ordered V$_3$W$_{0.5}$Mo$_{0.5}$ [#38] | GGA-PBEsol | average DOS within approximately ±0.4 eV of the Fermi level 1.258 states/eV per atom
In$_2$Al$_2$GaP$_4$As [#44] | PET-OMAD-S (machine-learned potential) | v$_L$ (polycrystal) 5.390 km/s | transverse acoustic velocity v$_T$ in polycrystalline form 2.939 km/s | elastic Debye temperature θ$_D$ 344.8 K
Hf$_2$ZrCN$_2$ [#71], (001) facet, 9.7 Å thick film | GGA-PBEsol | surface energy σ 2.94 J m⁻²
Y3Ir2RhZn3 [P-62m] | optPBE-vdW | average DOS within approximately ±0.4 eV of the Fermi level 0.497 states/eV per atom
GaY4AsS2 [P2/m, no. 10], point defect P_S (site 2 of 2), sublattice concentration 1/8 | HSE | substitution energy E$_{sub}$ 0.92 eV
NbIr$_2$Rh [#123], Zr$_{\mathrm{Nb}}$ center, substituted fraction x = 1/8 | OFR2 (remark: doubtful: it includes the strain energy of another functional's geometry) | substitution energy E$_{sub}$ -0.72 eV
Hf$_4$ZrN$_4$ [#87] | GGA-PBEsol | average DOS within approximately ±0.4 eV of the Fermi level 0.375 states/eV per atom
ordered Hg$_{0.25}$Zn$_{0.75}$Se [#31], Cd$_{\mathrm{Zn}}$ center (site 2 of 2), 8.33% Cd doping | HISS+SOC | computed max. energy gap near E$_F$ 1.899 eV | computed energy gap between occupied and unoccupied states 1.899 eV
Zr$_5$Ru [#123], v$_{\mathrm{Ru}}$ (q = 0) center, in the zirconium-rich limit, using a cell of 24 atoms | HSE (remark: doubtful: it includes the strain energy of another functional's geometry) | E$_f$ 1.05 eV
Y$_4$Pd$_2$Ag [#166], (10$\bar{1}$1) facet, 4.2 Å thick film | r²SCAN | work function Φ 2.52 eV
Pd$_5$Sn [#12], Pt$_{\mathrm{Pd}}$ center (site 3 of 3), substituted fraction x = 1/30 | SOGGA | average DOS within approximately ±0.4 eV of the Fermi level 0.813 states/eV per atom
SrSiS3 [Pm-3m] | SevenNet-l3i5 (machine-learned potential) | arithmetic mean of the Voigt and Reuss shear moduli 36.61 GPa | aggregate Young's modulus Y (VRH) 92.27 GPa | elastic tensor component C$_{11}$ 121.4 GPa | elastic tensor component C$_{12}$ 35.47 GPa | elastic tensor component C$_{44}$ 32.88 GPa | Poisson's ratio (Hill) 0.260
WZn$_6$ [#225], Mg$_{\mathrm{Zn}}$ center, substituted fraction x = 1/24 | r²SCAN | length of lattice vector a 7.643 Å | average of the 10 shortest interatomic distances from the doping site 2.753 Å | ΔV$_{atom}$/V$_{atom}$ 1.085 %
Ti$_2$TaRu$_3$ [#65], (010) facet, 13.0 Å thick film | vdW-DF3-opt1 | average DOS within approximately ±0.2 eV of the Fermi level 0.635 states/eV per atom
HfPd$_6$Al [#123], Sc$_{\mathrm{Hf}}$ center, substituted fraction x = 1/4 | HSE | average DOS within approximately ±0.4 eV of the Fermi level 0.356 states/eV per atom
HfZr$_3$Sb$_2$P$_2$ [#156], (11$\bar{2}$0) facet, 9.5 Å thick film | GGA-PBEsol | mean NN distance 2.587 Å | film thickness measured between the outermost atomic centers 8.036 Å | minimum distance between any two atoms 2.442 Å
HfFeNiSi2 [I-4m2], (100) surface, 5.5 Å film | HISS | computed E$_g$ 0.00 eV
HfFe$_4$Pd [#216], Hf$_{\mathrm{Pd}}$ (q = 0) center, simulation box of 24 atoms | r²SCAN | mean outward displacement of first-shell atoms from the defect site 0.016 Å | maximum host-atom displacement 0.090 Å
Cs4TeHI [I4mm], neutral Te-on-I antisite, 35-atom cell, from the pure elements | r²SCAN | E$_f$ 2.13 eV
MgCdSSe [#31], (100) facet, 8.3 Å thick film | GGA-PBEsol | surface energy σ 0.42 J m⁻²
Sr3GeSe4 [Pmn21], neutral Sr vacancy (site 2 of 2), 32-atom cell | MN15 | computed max. energy gap near E$_F$ 2.866 eV | computed energy gap between occupied and unoccupied states 2.866 eV
SrTa$_2$O$_6$ (strontium metatantalate) [#162] | r²SCAN | mean atomic volume 14.4 Å³ per atom; vs experimental value: SrTa2O6 (Pnma): volume = 13.12 Å³/atom (diffraction)
Sc$_4$RuCu$_2$Ga [#166], Si$_{\mathrm{Ga}}$ center, substituted fraction x = 1/4 | BEEF-vdW | substitution energy E$_{sub}$ -0.19 eV
Zr$_4$Fe$_3$RuCo$_{16}$ [#215] | SOGGA11 | average DOS within approximately ±0.4 eV of the Fermi level 1.387 states/eV per atom | degree of spin polarisation around E$_F$ -53.99 % | maximum spin magnetic moment on a single atom 2.787 μ_B
CoAg2Cu3 [P-3m1] | r²SCAN (remark: without LO-TO splitting) | maximum zone-center phonon frequency (no LO-TO splitting) 254 cm-1
Mg2CuGaS4 [I-42m], Pt substituting for Cu, 1 in 5 | HSE (remark: doubtful) | computed max. energy gap near E$_F$ 1.605 eV
SrY$_3$In$_4$ [#123], v$_{\mathrm{In}}$ (q = 0) center, 32 atoms per supercell, pure elements as reference | HSE (remark: doubtful: it includes the strain energy of another functional's geometry) | E$_f$ 1.32 eV
Rh$_3$Co [#194], Au$_{\mathrm{Rh}}$ center, substituted fraction x = 1/18 | PET-OMat-S (machine-learned potential) | substitution energy E$_{sub}$ 0.63 eV
Ru$_3$Pt$_3$Ag$_4$Cu$_4$ [#2] | GGA-PBEsol | Ru–neighbour distance averaged over the 12 closest atoms 2.690 Å
L12 TiPt$_3$ [#221], Ru$_{\mathrm{Ti}}$ center, substituted fraction x = 1/8 | LDA (remark: doubtful) | average DOS within approximately ±0.4 eV of the Fermi level 0.686 states/eV per atom
La$_2$Pd$_2$Au$_3$ [#12], (001) facet, 6.7 Å thick film | r²SCAN | mean NN distance 2.866 Å | film thickness measured between the outermost atomic centers 5.743 Å | minimum distance between any two atoms 2.788 Å
LiCu$_2$Si [#225], (110) facet, 8.0 Å thick film | optB88-vdW | average DOS within approximately ±0.2 eV of the Fermi level 0.315 states/eV per atom